1. orthorhombic Sn2Cu3Ni3 (space group Amm2, No. 38), ε_biax = -2.4% in the (100) plane: DFT-PBE volume 13.4 Å³/atom
2. trigonal Ta2VC3 (space group P-3m1, No. 164): DFT-PBEsol volume 10.3 Å³/atom
3. rhombohedral FeBiO3 (space group R3m, No. 160), P = 4 GPa: MACE-MPA-0 (machine-learned potential) volume 13.1 Å³/atom; vs lab value: FeBiO3 (R3c) at ambient pressure: volume = 12.47 Å³/atom (295 K, diffraction)
4. tetragonal ordered Mg0.5Cd0.5SnP2 (space group I-4, No. 82): PET-OMat-S+D3(BJ) (machine-learned potential) volume 24.9 Å³/atom